DFT results

* FeB-type TiSi (Pnma), (001) surface, 5.0 Å film: MACE-MPA-0 (machine-learned potential) surface energy 2.28 J/m²
* Hf2CoAuSn2 (R3m), neutral Hf vacancy (4-fold site), 24-atom cell, from the pure elements: DFT-PBEsol formation energy 3.64 eV
* Si2CGe (R3m), (11-20) surface, 6.8 Å film: DFT-PBEsol mean distance to the nearest neighbour 2.053 Å, distance between the film's outermost nuclei 6.828 Å, shortest distance between two atoms 1.796 Å
* NbWO4, (100)-oriented film, ~11 Å slab cut parallel to the {110} planes of the tetragonal parent structure: DFT-PBE work function 4.52 eV
* vacancy-ordered double perovskite Cs2SnBr6 (111) surface, d_slab = 12.5 Å: HSE06@PBE calculated band gap 2.71 eV
* orthorhombic HfWO4 (100) surface (Pmn2_1), d_slab = 4.5 Å: DFT-PBE electron affinity 2.71 eV
* monoclinic Ge7Si3 (Cm): DFT-PBEsol lattice constant a 6.871 Å, lattice constant b 3.968 Å, lattice constant c 16.33 Å
* trigonal Al2GaP2As (11-20) surface (P3m1), d_slab = 7.9 Å: DFT (LDA) (remark: doubtful: it includes the strain energy of another functional's geometry) surface energy 0.99 J/m²
* trigonal In2GaAlN4 (11-20) surface (P3m1), d_slab = 6.7 Å: DFT-PBE electron affinity 4.54 eV
* Al2Cu (C2/m): DFT-PBE density of states within about 0.2 eV of the Fermi level 0.298 states/eV per atom
* monoclinic Sc4AlInN6 (C2/m): rVV10 (remark: doubtful: it includes the strain energy of another functional's geometry) formation energy -1.45 eV per atom
* rutile TiO2 (100) surface (P4_2/mnm), d_slab = 4.6 Å: HSEsol electron affinity 4.27 eV [measured: TiO2 (rutile, P42/mnm): electron affinity 3.9 eV (approximate)]
* monoclinic Sr4AlTaO8 (C2/m): DFT-PBE bulk modulus 122 GPa
* hexagonal ZnTiO3: DFT-PBEsol volume 10.2 Å³ per atom
* rhombohedral SnGe (0001) surface (R-3m), film thickness: 14.1 Å, termination: H: PET-OMat-S (machine-learned potential) surface energy relative to the bulk and H2 molecules 0.360 J/m²
* cubic Sc2ZnS4 (Fd-3m): DFT-PBEsol lattice constant a 10.40 Å, density 3.347 g/cm³, mean distance to the nearest neighbour 2.395 Å, mean distance from Zn to its 4 nearest neighbours 2.331 Å [measured: a = 10.491 Å (powder XRD)]
* monoclinic AgAl5 (C2/m): PET-MAD-S 1.6 (machine-learned potential) formation energy 0.00 eV per atom
* Zr2CS MAX phase (P63/mmc), (11-20) surface, 6.8 Å film: revPBE (remark: doubtful: it includes the strain energy of another functional's geometry) surface energy 2.14 J/m²
* chalcopyrite CdSnP2 (I-42d): r2SCAN+D3(BJ) bulk modulus 68 GPa
* cubic SrCd (Pm-3m), neutral interstitial N (N_i), Sr-rich limit, 32-atom supercell: PBE+D3(BJ) (remark: doubtful: it includes the strain energy of another functional's geometry) formation energy -0.35 eV
* AgTiGe, (10-10)-oriented film, film thickness ~12 Å, plane indexed on the ordered lattice: DFT-PBEsol work function 3.92 eV
* zinc blende AlAs (110) surface, d_slab = 8.1 Å: HSE06@PBE calculated smallest direct gap 2.337 eV [measured: bulk AlAs (zincblende, F-43m): smallest direct gap 3.03 eV (300 K, excitonic gap, photoluminescence)]
* rhombohedral MgGa2O4 (R3m), neutral Mg vacancy defect (Vac_Mg) (4-fold site), 28 atoms per supercell, pure elements as reference: DFT-PBEsol formation energy 9.09 eV
* tetragonal Ir2Cu (101) surface (I4/mcm), d_slab = 3.5 Å: PET-MAD-S 1.6 (machine-learned potential) surface energy 1.74 J/m²
* wurtzite SiGe (P6_3mc): DFT-PBEsol calculated smallest direct gap 0.315 eV
* rhombohedral KO3Br (R3m): PBE+D4 formation energy -0.59 eV per atom [measured: formation enthalpy -86.1 kcal/mol, or -0.7467 eV/atom (298 K)]
* orthorhombic TaMo (010) surface (Cmmm), d_slab = 14.0 Å: DFT-PBEsol work function 4.74 eV
* rhombohedral BiSbTe3 (R-3m): r2SCAN+D4 volume 34.1 Å³ per atom
* Bi4Sb2Te9, Ti incorporated on the Sb sublattice (Ti_Sb) in a sheet, 1-in-4 replacement: DFT-PBEsol calculated widest gap near the Fermi level 0.566 eV, calculated gap between filled and empty levels 0.000 eV
* orthorhombic Pd2GeSi (Pmn2_1), In incorporated on the Ge sublattice (In_Ge), with 25% indium: DFT (LDA) density of states within about 0.4 eV of the Fermi level 0.270 states/eV per atom
* orthorhombic TiNbO4 (100) surface (Cmmm), d_slab = 9.9 Å: vdW-DF work function 4.87 eV
* HfSnO4, (010)-oriented film, film thickness ca. 7 Å, Miller indices {100} in the underlying tetragonal lattice, Se substitution at the outermost O positions: HSE06@PBE electron affinity 4.85 eV